DFT results

Calculations on α-Cr with TPSS yield an atomic volume of 11.2 Å³ per atom. In experiments on it, the volume is 11.99 Å³/atom (diffraction). With SCAN, we obtain for NbBiBa2O6 (P4/mmm) (remark: doubtful: it includes the strain energy of another functional's geometry) a heat of formation of -2.57 eV atom⁻¹. Calculations on HgRb2F4 (I4/mmm) (at 0.5 GPa) with r2SCAN yield an atomic volume of 20.4 Å³ per atom. Calculations on W3TaS2Se6 (Pm) (-1.5% [001] uniaxial strain) with LDA yield an atomic volume of 18.9 Å³ per atom. With MACE-MPA-0 (machine-learned potential), we obtain for SnWS4 (Imma) a bulk modulus B of 36 GPa. With GFN1-xTB (tight binding), we obtain for Co2PtNiSi4 (Pm) (remark: doubtful: it relaxed to a cell whose proportions differ from the given one's by over 8%) a G_VRH of 63.21 GPa, a Hill-averaged Young's modulus of 165.7 GPa, a ν_VRH of 0.310, a v_L (polycrystal) of 5.548 km s⁻¹, a transverse wave speed c_T in a polycrystalline solid of 2.909 km s⁻¹ and an elastic Debye temperature θ_D of 407.4 K. With LDA, we obtain for AlY3N4 (R-3m) (keeping the Sc3AlN4 lattice) (remark: doubtful) a density of states within about 0.2 eV of the Fermi energy of 0.028 states/eV per atom. With PBEsol, we obtain for V4In2BO (P-3m1) a total density of states (TDOS) at E_F of 0.722 states/eV per atom. With PBE+D2, we obtain for rock-salt NaCl (Fm-3m) an atomic volume of 22.6 Å³ per atom. Measurements on it find a volume of 21.99 Å³/atom (293 K, diffraction). With PBEsol, we obtain for Ti3NbSe8 (P-4m2) (at 1 GPa) (remark: doubtful) a density of states within about 0.4 eV of the Fermi energy of 0.642 states/eV per atom and a spin polarisation near the Fermi level of 28.66 %. With PBE, we obtain for CrPrB4 (Pbam) a heat of formation of -0.50 eV atom⁻¹. With RPBE+D3, we obtain for PbCsClI2 (Pmmm) an electron band mass of 0.75 m0.